| crystal | symmetry | system | functional | remark | result | measured |
|---|---|---|---|---|---|---|
| monoclinic Zr₅S₂ | C2/c | (001) face, film thickness 12.7 Å | HSE06 hybrid DFT | doubtful: it includes the strain energy of another functional's geometry | surface energy 1.74 J/m2 | - |
| cubic Ga₄Al₃MnCo₈ | Pm-3m | - | HSE06 hybrid DFT | doubtful: it includes the strain energy of another functional's geometry | energy of mixing from Co2MnGa and Co2AlGa in the Fm-3m structure -26.62 meV/atom | - |
| tetragonal Ti₄N₃ | I4/mmm | (100) face, film thickness 6.3 Å | r2SCAN meta-GGA | - | work function 2.87 eV | - |
| wurtzite-stannite Cu₂MgSiS₄ | - | substitutional lead impurity at the copper site, site fraction 1/8 | DFT-LDA | - | theoretical widest gap near the Fermi level 1.186 eV; theoretical gap between filled and empty levels 0.000 eV | undoped Cu2MgSiS4 (Pmn21): band gap 3.2 eV (powder, UV/Vis/NIR diffuse reflectance) |
| tetragonal Sn₃Rh₄Ca₂Sb | P-4m2 | neutral rhodium vacancy (site 3 of 3), 30-atom simulation cell | r2SCAN meta-GGA | - | mean outward shift of the defect site's first shell of neighbours -0.102 Å; largest shift of a host atom 0.152 Å | - |
| monoclinic WTi₄ | P2₁/m | (010) face, film thickness 6.9 Å | DFT (PBEsol) | - | work function 4.53 eV | - |
| HfCo6Zn5 | - | (010) film, about 12 Å thick ({110} on the underlying cubic axes), with Hg for the outermost Zn | DFT (PBEsol) | - | work function 4.71 eV | - |
| Zr2RuPd | P4/mmm | - | DFT-LDA | - | density of states within about 0.4 eV of the Fermi level 0.876 states/eV per atom | - |
| orthorhombic Cu₂SiSSe₂ | Cmc2₁ | substitutional aluminum impurity at the silicon site, site fraction 1/6 | DFT (PBEsol) | - | substitution energy -1.05 eV | - |
| Ta4Al2CN | P-3m1 | - | SevenNet-0 (machine-learned potential) | - | lowest optical phonon at the zone centre (negative if imaginary) 40.20 cm⁻¹ | - |
| monoclinic Pd₂Pt₃Ba₈ | C2/m | neutral platinum vacancy (site 1 of 2), 26-atom simulation cell | r2SCAN+rVV10 | - | density of states within about 0.4 eV of the Fermi level 0.504 states/eV per atom | - |
| orthorhombic Cu₂CaO₃ | Pmmn | - | HISS | doubtful: the average over energy may be far from the value at the Fermi level itself, and can even change the other way | density of states within about 0.4 eV of the Fermi level 0.168 states/eV per atom | - |
| rhombohedral Pd₂Te₃ | R-3 | neutral palladium vacancy (8-fold site), 40-atom simulation cell | r2SCAN+SOC | - | density of states within about 0.4 eV of the Fermi level 0.502 states/eV per atom | - |
| triclinic Sn₂VBaF₈ | P-1 | (110) face, film thickness 10.4 Å | r2SCAN meta-GGA | - | work function 3.70 eV | - |
| monoclinic Al₃In₅As₂Sb₆ | Pm | substitutional selenium impurity at the arsenic site (next to 3 Al and 1 In), site fraction 1/4 | SG4 | - | theoretical gap between filled and empty levels 0.000 eV | - |
| rhombohedral AlIn₂ScN₄ | R3m | substitutional lead impurity at the aluminum site, site fraction 1/4 | r2SCAN meta-GGA | - | lattice constant a 3.223 Å; lattice constant c 31.33 Å; mean distance from the doped site to its 6 nearest neighbours 2.341 Å; change in volume per atom 4.688 % | - |